First-principles data

formula  space group  case  functional  remark  result  experiment
Mg₄CdZnO₆  P2/m, monoclinic  -  PET-OMat-S (machine-learned potential)  -  G_VRH 78.92 GPa; isotropic Young's modulus in the Voigt–Reuss–Hill (VRH) scheme 200.5 GPa  -
hcp Fe  P63/mmc  -  PET-OMat-S (machine-learned potential)  -  G_VRH 130.1 GPa; isotropic Young's modulus in the Voigt–Reuss–Hill (VRH) scheme 322.5 GPa; energy relative to the body-centred cubic (bcc) structure 58.34 meV atom⁻¹  Fe (Im-3m): shear modulus = 81.6 GPa (293 K); Fe (α, Im-3m): Young's modulus = 210 GPa (293 K)
Sc₂Hf₃C₄O  R3m, rhombohedral  -  MACE-MPA-0 (machine-learned potential)  -  G_VRH 136.9 GPa; isotropic Young's modulus in the Voigt–Reuss–Hill (VRH) scheme 335.9 GPa; c11 412.4 GPa; c12 113.7 GPa; c13 110.4 GPa; c33 355.3 GPa  -
InAlAsSb  Pmm2, orthorhombic  -  PET-OMat-S (machine-learned potential)  -  G_VRH 26.21 GPa; isotropic Young's modulus in the Voigt–Reuss–Hill (VRH) scheme 66.72 GPa  -
SrPbHf₂O₆  P4/mmm, tetragonal  -  PBE  -  G_VRH 91.14 GPa; isotropic Young's modulus in the Voigt–Reuss–Hill (VRH) scheme 230.1 GPa; c11 323.9 GPa; c12 80.28 GPa; c13 80.20 GPa  -
AlTiCN  R3m  -  PET-MAD-S 1.6 (machine-learned potential)  -  G_VRH 199.1 GPa; isotropic Young's modulus in the Voigt–Reuss–Hill (VRH) scheme 480.5 GPa; c11 562.0 GPa; c12 115.9 GPa; c13 118.5 GPa; c33 632.6 GPa  -
Sr₂MnSnO₆  P4/mmm, tetragonal  -  CHGNet 0.3.0 (machine-learned potential)  not the ground state  G_VRH 63.33 GPa; isotropic Young's modulus in the Voigt–Reuss–Hill (VRH) scheme 162.3 GPa; c11 213.9 GPa; c12 78.77 GPa; c13 76.43 GPa; c33 224.0 GPa  -
antiperovskite Sc₃BPb  -  -  MACE-MPA-0 (machine-learned potential)  -  G_VRH 56.52 GPa; isotropic Young's modulus in the Voigt–Reuss–Hill (VRH) scheme 131.2 GPa; c11 145.3 GPa; c12 23.83 GPa; c44 53.86 GPa; Poisson's ratio from the Hill-averaged bulk and shear moduli 0.160  -
Fe₃CoPt₃Ni₅  Pmm2, orthorhombic  -  EAM (force field)  -  G_VRH 55.31 GPa; isotropic Young's modulus in the Voigt–Reuss–Hill (VRH) scheme 151.1 GPa; Poisson's ratio from the Hill-averaged bulk and shear moduli 0.366; longitudinal sound velocity v_l (polycrystalline) 4.469 km/s; transverse sound velocity v_t of the polycrystalline aggregate 2.053 km/s; Debye temperature from elastic constants 303.8 K  -
H2Mg2SiO5  Imm2  -  MACE-MPA-0 (machine-learned potential)  -  G_VRH 26.66 GPa; isotropic Young's modulus in the Voigt–Reuss–Hill (VRH) scheme 70.83 GPa; Poisson's ratio from the Hill-averaged bulk and shear moduli 0.329; longitudinal sound velocity v_l (polycrystalline) 6.906 km/s; transverse sound velocity v_t of the polycrystalline aggregate 3.490 km/s; Debye temperature from elastic constants 508.2 K  -
rhombohedral graphite (C)  R-3m  started as R-3m (form 1)  r²SCAN+rVV10  -  G_VRH 122.6 GPa; isotropic Young's modulus in the Voigt–Reuss–Hill (VRH) scheme 295.3 GPa; c11 1110 GPa; c12 189.4 GPa; c13 -4.93 GPa; c33 45.25 GPa  C (diamond, Fd-3m): shear modulus = 532.6 GPa (single crystal, GHz-ultrasonic interferometry), Young's modulus = 1000 GPa
LiNbO3-type InFeO₃  R3c, rhombohedral  -  SevenNet-l3i5 (machine-learned potential)  not the ground state  G_VRH 60.90 GPa; isotropic Young's modulus in the Voigt–Reuss–Hill (VRH) scheme 162.6 GPa; c11 275.6 GPa; c12 146.4 GPa; c13 113.4 GPa; c33 205.7 GPa  -